compound  symmetry  case  method  result  experiment
tetragonal LaScGe  I4/mmm  -  DFT-r2SCAN  density 5.45 g/cm³; energy above competing phases -39 meV/atom; states at Fermi level 0.51 per eV per atom  -
Mg3B4  P63/mmc  -  DFT-r2SCAN  bulk modulus 112 GPa  -
rhombohedral ScZnPO  R$\bar{3}$m  -  DFT-HSE06  magnetic moment 0.00 μB per atom  -
KPtGa6  P4/nbm  (001) surface, another cut  DFT-r2SCAN  surface energy 0.46 J/m²  -
tetragonal W$_2$ReGa  P4/nmm  (0 0 1) facet  the study of adsorption in HSE06 (starting from r2SCAN's structures)  adsorption energy of H by HSE06 -0.68 eV  -
NaGa6Al2TaN10  R3m  -  DFT-HSE06  theoretical least direct gap 0.70 eV  -
monoclinic KTlCS$_3$  Cc  -  r2SCAN+rVV10  volume 24.1 Å³ per atom  -
monoclinic Y$_{11}$W$_{12}$SbO$_{48}$  Cm  -  r2SCAN+U  bulk modulus 190 GPa  -
orthorhombic MgZn$_2$O$_3$  Cmc2$_1$  -  DFT-HSE06  theoretical band gap 3.41 eV  MgZn2O3 (alloy, P63mc): band gap = 3.99 eV (film, optical transmission)
orthorhombic Fe$_3$Pt$_{13}$  Amm2  -  DFT-r2SCAN  shear modulus 69 GPa; Young's modulus 189 GPa  -
trigonal Ta$_2$B  P$\bar{3}$m1  (01$\bar{1}$3) facet  DFT-r2SCAN  surface energy 2.91 J/m²  -
Fe5CoGe6  P2/m  (010) surface  DFT-r2SCAN  surface energy 1.14 J/m²  -